formula  symmetry  case  measured  theory  remark  result
La5Si3O  P63/mcm  N substituting for O, 1 in 4  -  r2SCAN  -  substitution energy E_sub 3.0 eV
MgZrIrAl  F-43m  (110) surface, 4.5 Å film  -  HSE06  doubtful: it includes the strain energy of another functional's geometry  E_surf 1.5 J/m^2
ZnTe (zinc telluride)  P6422, no. 181  -  ZnTe (F-43m): volume = 28.08 Å³/atom (diffraction)  r2SCAN+rVV10  -  V/N 25 Å³ per atom
Al6Au2Pd(100) surface  Immm, no. 71  8.5 Å film  -  PBEsol  -  E_surf 1.4 J/m^2